Compound  Space group  Case  Theory  Remark  Result  measured
Cr3Si  Pm-3n  arsenic on the chromium site, 1 in every 24 substituted  BEEF-vdW  -  density of states within about 0.4 eV of the Fermi energy 0.746 states/eV per atom  -
Hf4C2SiGe  P-6m2  (11-20) facet, 8.1-Å-thick slab  rMS-RPBEl  doubtful: it includes the strain energy of another functional's geometry  surface energy γ 2.22 J/m^2  -
VNiGa  I4mm  (110) facet, 15.1-Å-thick slab  vdW-DF3-opt1  -  work function 4.62 eV  -
KRh2P2  I4/mmm  (101) facet, 3.7-Å-thick slab  HSE06  doubtful  work function 4.16 eV  -
La6YS8  I4/mmm  neutral S vacancy (6-fold site), 30-atom cell, from the pure elements  r2SCAN+SOC  doubtful: it includes the strain energy of another functional's geometry  formation energy 5.33 eV  -
Ca2Pd4AlGe3  P-4m2  -  HSE12  -  density of states within about 0.4 eV of the Fermi energy 0.375 states/eV per atom  -
ZrTaIr6  P4/mmm  neutral zirconium-on-tantalum antisite, 32-atom cell, chemical potentials of the pure elements  PBEsol  -  formation energy -0.16 eV  -
La2Ru2Ga2C  -  (100) surface slab, ≈13-Å-thick layer with the outermost Ga substituted by Si, indices in the ordered crystal's lattice basis  PBEsol  -  density of states within about 0.2 eV of the Fermi energy 0.750 states/eV per atom  -
hexagonal HfB2  -  niobium on the hafnium site, 1 in every 8 substituted  PET-MAD-S 1.6 (machine-learned potential)  -  energy of substitution 0.49 eV  -
Ir3RhCo4  R3m  (11-20) surface, 6.6 Å film  LDA  -  calculated energy band gap 0.00 eV  -
K2Ag2TiSe4  C222  neutral vacancy on the titanium sublattice, supercell of 36 atoms  SOGGA  doubtful: the moment doesn't fit the electron count, so bands are partly filled on this k-mesh  calculated widest gap in the density of states around E_F 1.187 eV; calculated highest occupied to lowest unoccupied eigenvalue gap 0.000 eV  -
Ga2TeSe  P6_3mc  atomically thin sheet, 1-layer slab  evGW0@r2SCAN  -  calculated minimum direct band gap 2.943 eV  GaTe0.5Se0.5 (alloy, monoclinic, C2/m): band gap = 1.8 eV (nanostructure, photoluminescence)